compound & space group & case & theory & volume [Å^3/atom] & measured \\
\hline
GeSc2Se2Te2 & I-4m2 & +1.5% uniaxial strain along [100] & r²SCAN & 26.9 & - \\
GeSi9C2 & Cm & -3% biaxial strain in the (010) plane & r²SCAN & 15.9 & - \\
Ni8Ge3Si & Pmm2 & +1.5% uniaxial strain along [010] & r²SCAN & 11.4 & - \\
tetragonal Y$_3$Si$_6$N$_{11}$ & P4bm & pressure: 9 GPa & MACE-MPA-0+D3(BJ) (machine-learned potential) & 11.1 & - \\
tetragonal GaAl$_2$P$_3$ & I$\bar{4}$m2 & (100) plane strained biaxially by -1% & MACE-MPA-0 (machine-learned potential) & 20.5 & - \\
Cr2MoO9 & Cmmm & - & PBE & 13.7 & - \\
WZ InP & - & (0001) plane strained biaxially by +1% & WC & 25.9 & unstrained InP (F-43m): volume = 25.41 Å³/atom (diffraction) \\
monoclinic ordered Hf$_{0.5}$Ti$_{0.5}$RuO$_4$ & P2/m & - & PBEsol & 10.9 & - \\
Nb2GaCo3 & P63/mmc & - & PET-OMat-S (machine-learned potential) & 13.3 & - \\
trigonal Zr$_8$Mo$_4$CN$_3$ & P$\bar{3}$m1 & - & PBEsol & 15.6 & - \\
tetragonal CaTiO$_3$ & P4mm & - & SevenNet-0+D3(BJ) (machine-learned potential) & 11.8 & CaTiO3 (Pnma): volume = 11.17 Å³/atom (diffraction) \\
HgSnMgO3 & Pmm2 & at 12 GPa & MACE-MPA-0 (machine-learned potential) & 12.8 & - \\